With HSE06, we obtain for vanadium molybdenum telluride (V2MoTe6) (P-6m2) a net magnetic moment μ of 0.2 μB per atom. With MS-PBEl, we obtain for RuF2Br2 (Cmmm) (remark: not the ground state) a net magnetic moment μ of 0.4 μB per atom. With rMS-RPBEl, we obtain for the Mn-Ni-Ga compound MnNi6Ga (P4/mmm) (uniaxial [001] strain of -2.4%) a net magnetic moment μ of 0.8 μB per atom. Calculations on the Mn-Ir-Co-Al compound MnIrCoAl (P4222) with HSE06 yield a net magnetic moment μ of 1.3 μB per atom. As measured, FeNi2Ga (orthorhombic martensite) has a saturation moment per atom of 0.792 μB (5 K). Calculations on Heusler FeNi2Ga (ferromagnetic alignment) with r2SCAN yield a net magnetic moment μ of 0.9 μB per atom. Calculations on CdCr2SnO6 (R3) with PBEsol+U yield a net magnetic moment μ of 0.6 μB per atom. Calculations on Fe2CoMn3 (P2/m) (at 4 GPa) with v2-sregTM yield a net magnetic moment μ of 0.0 μB per atom. With PBEsol, we obtain for BaMoSe3 (P63/mmc) (at 1 GPa) a net magnetic moment μ of 0.3 μB per atom. Calculations on the Cr-Pt compound CrPt7 (I4/mmm) (+3% axial strain along [001] at fixed cross-section) with r2SCAN (remark: doubtful) yield a net magnetic moment μ of 0.4 μB per atom. With PBEsol, we obtain for the Ti-Ta-Fe-Co compound TiTaFeCo (F-43m) ((001) in-plane biaxial strain of -3%) a net magnetic moment μ of 0.2 μB per atom. Calculations on SrBaZrVO6 (F-43m) with TPSS yield a net magnetic moment μ of 0.1 μB per atom. Calculations on TiMoIrO9 (P4mm) with r2SCAN (remark: doubtful) yield a net magnetic moment μ of 0.0 μB per atom. Measurements on unstrained PtNi3 (Cu3Au type (L1_2), ordered, Pm-3m) find a saturation moment per atom of 0.38 μB (annealed, ordered; extrapolated to 0 K). With PBEsol, we obtain for L12 PtNi3 (Pm-3m) (+3% uniaxial strain along [110], other dimensions held) a net magnetic moment μ of 0.6 μB per atom. With r2SCAN, we obtain for CoPtNi2Cu4 (I4mm) a net magnetic moment μ of 0.4 μB per atom. With HSE06, we obtain for vanadium thallium fluoride (VTl2F4) (I4/mmm) a net magnetic moment μ of 0.4 μB per atom. Calculations on the Mg-Gd-Ag compound Mg2GdAg (I4/mmm) (at a pressure of 3 GPa) with PBEsol+U+SOC yield a net magnetic moment μ of 0.0 μB per atom. Calculations on the Hf-Cr-Ru-Al compound HfCrRuAl (F-43m) with HSE06 yield a net magnetic moment μ of 0.8 μB per atom. With PBEsol, we obtain for the Ti-W-Pt compound Ti2WPt3 (P3m1) (at a pressure of 6 GPa) a net magnetic moment μ of 0.1 μB per atom. Calculations on strontium uranium copper sulfide (Sr2UCu2S5) (C2/m) (+3% axial strain along [001] at fixed cross-section) with LDA yield a net magnetic moment μ of 0.2 μB per atom. In the lab, MnCo2Al (Fm-3m) shows a net moment of 1 μB/atom (at 4.2 K, by magnetometry, on a polycrystal). Calculations on the Mn-Co-Al compound MnCo2Al (Fm-3m) ((001) in-plane biaxial strain of +0.75%) with TASK yield a net magnetic moment μ of 1.3 μB per atom. With TM, we obtain for CrAs2Se6 (R3) (at the lattice parameters of CrP2Se6) a net magnetic moment μ of 0.2 μB per atom. Calculations on nickel copper oxide (NiCu3O6) (Cmmm) with PBEsol+SOC yield a net magnetic moment μ of 0.1 μB per atom. With LDA, we obtain for ordered MoReS1.5Te2.5 (P3m1) a net magnetic moment μ of 0.0 μB per atom. With r2SCAN, we obtain for L12 Ni3In ([001], [110] shear strain component = +1.5%) a net magnetic moment μ of 0.2 μB per atom. Calculations on MgMn2SSe2 (Imm2) (at the lattice parameters of MgZn2SSe2) with HSE06 yield a net magnetic moment μ of 1.7 μB per atom. With SOGGA, we obtain for IrRh2Co2Ni3 (Fmmm) a net magnetic moment μ of 0.8 μB per atom. Calculations on lanthanum cobalt germanide (LaCoGe) (P4/nmm) (AFM stacking of FM (001) layers) with vdW-DF-cx yield a net magnetic moment μ of 0.0 μB per atom. Calculations on the Mn-Fe-Pd-Pt compound MnFe3PdPt5 (Pmm2) (at the lattice parameters of MnFe3PdNi5) with BEEF-vdW yield a net magnetic moment μ of 1.2 μB per atom. With PBEsol, we obtain for barium samarium selenide (BaSm2Se3) (P-3m1) a net magnetic moment μ of 2.0 μB per atom. Calculations on magnesium vanadium oxide (Mg4VO5) (I4/m) (ferromagnetic alignment) with r2SCAN yield a net magnetic moment μ of 0.3 μB per atom. Calculations on vanadium platinum sulfide (VPtS4) (Cm) (two-up, one-down spin sequence) with r2SCAN+D3(BJ) yield a net magnetic moment μ of 0.1 μB per atom. Calculations on the Cr-Pd-Ag compound CrPd2Ag (P4/mmm) (at a pressure of 16 GPa) with OFR2 yield a net magnetic moment μ of 0.8 μB per atom.